Simulation summary

Within DFT-PBEsol, CdSn2Se2Te [C2/c] (C2 order with 56% unlike pairs) is found to have a volume of 27 Å³/atom.

Within DFT-r2SCAN, ordered AlP0.8As0.2 [#82] (-2% biaxial strain parallel to (001)) is found to have an electron effective mass of 0.32 m_e.

Within DFT-PBEsol, a free-standing 2D crystal of H2MnO2 (remark: doubtful: the gap is so narrow that the bands may be crossed or inverted) is found to have a calculated band gap of 0.1 eV.

Within DFT-PBE, Al4Ga4NP7 [#8] ([001]–[010] shear strain: +1.2%) is found to have a mean distance to the nearest neighbour of 2.264 Å, a shortest distance from P to its first shell of neighbours of 2.339 Å and a longest distance from P to its first shell of neighbours of 2.482 Å.

Within revPBE+D3(BJ), a sheet of SiS2 (on the lattice of GeS2) is found to have an electron effective mass of 0.31 m_e.

WNbCN [#156] was studied in DFT-PBE, where its formation energy equals -0.6 eV/atom.

Within LAK, Ti2BiLaO6 [#123] (at p = 4 GPa) is found to have a volume of 13 Å³/atom.

Within DFT-PBEsol, GeScInSe4 [I-4m2] (-2% uniaxial strain along [001]) is found to have a volume of 23 Å³/atom.

Within DFT-r2SCAN, NbTaY2O8 [#3] (at p = 4 GPa) is found to have a calculated smallest direct gap of 4.283 eV.

Within DFT-r2SCAN, L12 ScGa3 [Pm-3m] (remark: doubtful) is found to have a mean Fermi velocity of 7.110 10⁵ m/s.

Within DFT-r2SCAN, FeInO3 [#161] (ferromagnetic configuration) is found to have a magnetic moment of 0.9 μB/atom.

cubic lead titanate [#221] was studied in DFT-PBE, where its volume equals 13 Å³/atom. As measured, PbTiO3 (P4mm) has a volume of 12.67 Å³/atom (158 K, diffraction).

InGaO3 [#8] was studied in DFT-PBEsol, where its formation energy equals -1.7 eV/atom.

Within DFT-PBEsol, Ni2AgSn [Fm-3m] (on the lattice of Ni2MnSn) is found to have a magnetic moment of 0.0 μB/atom.

Within DFT-PBEsol, a free-standing 2D crystal of Bi2BrICl4 (under an in-plane biaxial strain of +1.5%) is found to have a mean distance to the nearest neighbour of 2.771 Å, a height between the outermost atoms of 3.595 Å, a shortest distance from Bi to its first shell of neighbours of 2.697 Å and a longest distance from Bi to its first shell of neighbours of 3.066 Å.

ordered AlP0.5As0.5 [#156] ([0001] axis strained uniaxially by -2.4%) was studied in mBJ, where its calculated smallest direct gap equals 2.477 eV.